Simulation summary

rhombohedral BaSnF6 in R-3m, +1% [11-20] uniaxial strain
functional: DFT-PBEsol
lowest zone-center optical phonon frequency (negative if imaginary): -38.87 cm^-1
direction-averaged optical dielectric constant: 2.428
static refractive index n(0) averaged over directions: 1.558

cubic SrTiO3 in Pm-3m, +1.12% shear, axes [110] and [001]
functional: DFT (r2SCAN)
E(ε) − E(0): 0.577 meV atom⁻¹
shear stress σs: 1.368 GPa

orthorhombic Ga2AlNP2 in Imm2, pressure: 2 GPa
functional: DFT-PBEsol
volume per atom: 16.3 Å³/atom

LiSrAs in P4/nmm
functional: HISS+SOC
theoretical direct band gap: 1.653 eV
modulus of rigidity (Hill average): 32.02 GPa
Young's modulus E in the Hill approximation: 77.16 GPa
stiffness matrix element C11: 95.17 GPa
stiffness matrix element C12: 16.91 GPa
stiffness matrix element C13: 28.82 GPa

trigonal Cu2GeSe3 in P31m
functional: DFT (r2SCAN)
volume per atom: 21.8 Å³/atom
experimental value: Cu2GeSe3 (Cc): volume = 21.48 Å³/atom (293 K, diffraction)

chalcopyrite CuInS2 in I-42d, -3% biaxial strain in the (001) plane
functional: PET-MAD-S 1.6 (machine-learned potential)
E(ε) − E(0): 7.623 meV atom⁻¹
mean in-plane stress σ∥ (positive = tensile): -2.061 GPa

cubic NiV in Pm-3m, using the MoV cell parameters
functional: DFT (r2SCAN)
mean distance to the closest neighbouring atom: 2.647 angstrom
average distance from the Ni site to its 8 nearest neighbors: 2.647 angstrom

orthorhombic CaMg3O4 in Cmmm
functional: DFT (r2SCAN)
modulus of rigidity (Hill average): 109.3 GPa
Young's modulus E in the Hill approximation: 264.2 GPa
Poisson's ratio from the Hill-averaged bulk and shear moduli: 0.208
longitudinal acoustic velocity (polycrystalline average): 9.184 km/s
isotropic aggregate VS: 5.575 km/s

orthorhombic BiTaO4 in Pnc2
functional: MACE-MPA-0+D3(BJ) (machine-learned potential)
volume per atom: 13.9 Å³/atom
experimental value: BiTaO4 (Pnna): volume = 13.72 Å³/atom (diffraction)

cubic Co2AlSi in Fm-3m, -0.8% biaxial strain parallel to (110)
functional: PBEsol+DMFT
maximum dynamically screened moment of a d shell in the paramagnetic state: 0.288 Bohr magnetons
largest instantaneous d-shell moment m_inst: 1.317 Bohr magnetons
QP mass enhancement: 1.588

monoclinic BaPtZnIn in Cm
functional: SG4
mean density of states in a window of roughly ±0.4 eV centred on EF: 0.578 states/eV per atom

PdCoO2 delafossite, pressure: 7.5 GPa
functional: DFT (r2SCAN)
lattice constant a: 2.789 angstrom
lattice parameter c: 17.66 angstrom
mass density: 8.265 g/cc
mean distance to the closest neighbouring atom: 1.902 angstrom
smallest first-neighbour distance of oxygen: 1.875 angstrom
largest O–ligand distance in the first coordination shell: 1.981 angstrom
experimental value: PdCoO2 (3R delafossite, R-3m) at ambient pressure: a = 2.83, c = 17.745 Å (powder X-ray diffraction)

cubic ZrRhNiZn in F-43m
functional: r2SCAN-L
mean density of states in a window of roughly ±0.2 eV centred on EF: 0.753 states/eV per atom
Fermi-surface average of vF: 3.779 10⁵ m/s

monoclinic CuAg2C3N3SeS2 in Cm
functional: DFT (LDA)
hole effective mass (harmonic mean over directions): 0.564 m₀
CuAg2C3N3S3–CuAg2C3N3Se3 mixing energy (Cm endmembers as reference): -1.362 meV atom⁻¹

hexagonal Y2Cu2Te in P-6m2
functional: DFT (LDA)
E_f: -0.73 eV/atom

tetragonal Cu2PS4 in I-42m, +1.2% biaxial strain parallel to (001)
functional: DFT (LDA)
mean density of states in a window of roughly ±0.2 eV centred on EF: 0.896 states/eV per atom